{"formula": "cubic Sr2HfSnO6", "sg": "Fm-3m, cubic", "xc": "GW (G0W0@PBE)", "calculated band gap [eV]": 5.32}
{"formula": "Mg3ZnO4", "sg": "Cmmm", "case": "+1% uniaxial strain along [100]", "xc": "MACE-MPA-0 (machine-learned potential)", "energy relative to the unstrained cell [meV/atom]": 0.725, "uniaxial stress, positive in tension [GPa]": 2.358}
{"formula": "h-BN", "sg": "P63/mmc", "case": "at 3 GPa", "xc": "GW (G0W0@PBE)", "calculated band gap [eV]": 4.78, "experiment": "BN (hexagonal, P63/mmc) at ambient pressure: band gap 6.4 eV (approximate)"}
{"formula": "rhombohedral Co2Sn3O8", "sg": "R-3m, rhombohedral", "xc": "PBE+U", "net moment [μB per atom]": 0.00}
{"formula": "tetragonal NbCo2Pt", "sg": "P4/mmm, tetragonal", "xc": "DFT (PBEsol)", "volume [Å³ per atom]": 12.8}
{"formula": "trigonal ordered Na0.5Li0.5VO2", "sg": "P-3m1, trigonal", "xc": "DFT (PBE)", "elastic Debye temperature [K]": 791.8}
{"formula": "rhombohedral scandium(III) telluride", "sg": "R-3m, rhombohedral", "xc": "LDA (VWN)", "remark": "doubtful: the gap is so narrow that the bands may be crossed or inverted", "calculated band gap [eV]": 0.10}
{"formula": "orthorhombic ordered Sn0.25Ge0.75O2", "sg": "Cmmm, orthorhombic", "case": "-3% uniaxial strain along [001]", "xc": "DFT (PBEsol)", "hole mass (harmonic mean over directions) [m_e]": 1.428}
{"formula": "monoclinic LiAg3Ir2O6", "sg": "C2/m, monoclinic", "case": "-3% uniaxial strain along [010], other dimensions held", "xc": "r2SCAN meta-GGA", "density of states within about 0.4 eV of the Fermi level [states/eV per atom]": 0.394, "spin polarisation near the Fermi level [%]": -67.26, "largest spin moment on one atom [μB]": 0.634}
{"formula": "RbLaS2", "sg": "R-3m", "case": "+2.4% biaxial strain in the (10-10) plane", "xc": "r²SCAN+D3(BJ)-ATM+SOC", "calculated band gap [eV]": 2.94, "experiment": "RbLaS2 (R-3m): band gap 3.84 eV (doped, band edge in photoluminescence excitation)"}
{"formula": "germanium monoxide", "case": "2D sheet", "xc": "DFT (PBEsol)", "hole mass (harmonic mean over directions) [m_e]": 2.097}
{"formula": "InB5N3P3", "sg": "Amm2", "xc": "rVV10", "density of states within about 0.4 eV of the Fermi level [states/eV per atom]": 0.312}
{"formula": "orthorhombic ordered PbZr0.5Ti0.5O3", "sg": "Pmm2, orthorhombic", "xc": "MACE-MPA-0 (machine-learned potential)", "remark": "doubtful: it relaxed to a cell whose proportions differ from the given one's by over 8%; without LO-TO splitting", "top optical phonon [cm⁻¹]": 739}
{"formula": "SrSn3O4", "sg": "Cm", "xc": "DFT (PBE)", "calculated band gap [eV]": 0.79}
{"formula": "cubic silica", "sg": "P2_13, cubic", "xc": "DFT (PBE)", "energy of formation [eV per atom]": -2.80, "experiment": "SiO2 (alpha, P3121): formation enthalpy -910.94 kJ/mol, or -3.1471 eV/atom (298 K)"}
{"formula": "tetragonal zirconium dihydride", "sg": "I4_1/amd, tetragonal", "xc": "DFT (PBE)", "volume [Å³ per atom]": 12.2, "experiment": "ZrH2 (I4/mmm): volume 9.25 Å³/atom (diffraction)"}
{"formula": "VN", "sg": "P63mc", "case": "+1% biaxial strain in the (0001) plane", "xc": "DFT (PBE)", "lattice constant a [Å]": 3.036, "lattice constant c [Å]": 5.427, "density [g/cm³]": 4.979, "mean distance to the nearest neighbour [Å]": 1.868, "shortest distance from V to its first shell of neighbours [Å]": 1.868, "longest distance from V to its first shell of neighbours [Å]": 1.946, "experiment": "unstrained VN (Fm-3m): density 6.13 g/cm³ (298 K)"}
{"formula": "indium monoselenide", "case": "2D sheet, -1% biaxial strain in its plane", "xc": "DFT (PBE)", "energy relative to the unstrained cell [meV/atom]": 1.499, "mean in-plane stress, positive in tension [N/m]": -0.656}
{"formula": "Sr2TiSnO6", "sg": "P4/mmm", "case": "+4.5% shear strain between [110] and [001]", "xc": "DFT (PBE)", "mean distance to the nearest neighbour [Å]": 2.143, "shortest distance from Sn to its first shell of neighbours [Å]": 2.021, "longest distance from Sn to its first shell of neighbours [Å]": 2.064}
{"formula": "MgZnO2", "sg": "R3m", "xc": "DFT (PBEsol)", "volume [Å³ per atom]": 11.8}
{"formula": "PdAuSn8", "sg": "C222", "case": "+0.8% uniaxial strain along [010]", "xc": "PET-MAD-S 1.6 (machine-learned potential)", "volume [Å³ per atom]": 24.9}
{"formula": "BiSb3Se4Te2", "sg": "Pm", "xc": "GW (G0W0@PBE)", "calculated band gap [eV]": 0.42}
{"formula": "monoclinic ordered Zr0.25Ti0.75Si", "sg": "Pm, monoclinic", "case": "-2.4% biaxial strain in the (100) plane", "xc": "PET-MAD-S 1.6 (machine-learned potential)", "volume [Å³ per atom]": 15.0}
{"formula": "GeSi2O6", "sg": "C2", "case": "+1.6% biaxial strain in the (100) plane, other dimensions held", "xc": "DFT (PBEsol)", "mean electron mass [electron masses]": 0.53}